First-principles data

Zr2Fe3Ga (P63/mmc) by DFT-PBE => volume per atom 15 A^3/atom
trigonal Sn₂S₃Se (P3m1), under 4 GPa by optB88-vdW => volume per atom 22 A^3/atom
monoclinic ZrO₂, ε_[010] = +0.75%, uniaxial by rigid-ion Morse (force field) => volume per atom 12 A^3/atom [observed: unstrained ZrO2 (P21/c): volume = 11.73 Å³/atom (298 K, diffraction)]
cubic Pd₃Ge (Pm-3m) by DFT (LDA) => volume per atom 14 A^3/atom
tetragonal FePtNi₃ (I4mm), (001)-plane biaxial strain: +1% by PET-OMat-S (machine-learned potential) => volume per atom 12 A^3/atom
monoclinic Ge₂Bi₂Te₅ (Cm), ε_[100] = +2.25%, uniaxial by DFT-PBEsol => volume per atom 32 A^3/atom
monoclinic La₂PbSnS₆ (P2₁/c), ε_[100] = -2.4%, uniaxial by DFT-PBEsol => volume per atom 24 A^3/atom
simple cubic Ge by optB88-vdW => volume per atom 21 A^3/atom [observed: Ge (Fd-3m): volume = 22.63 Å³/atom (298 K, diffraction)]
hexagonal V₃TiS₄Se₄ (P-6m2) by PBE+D3(BJ) => volume per atom 18 A^3/atom
sphalerite ZnTe by DFT (r2SCAN) => volume per atom 29 A^3/atom [observed: volume = 28.08 Å³/atom (diffraction)]
orthorhombic HfWSiGe (Pmmm) by DFT (r2SCAN) => volume per atom 16 A^3/atom
tetragonal HfZrB₂ (P4/mmm) by PET-MAD-S 1.6 (machine-learned potential) => volume per atom 14 A^3/atom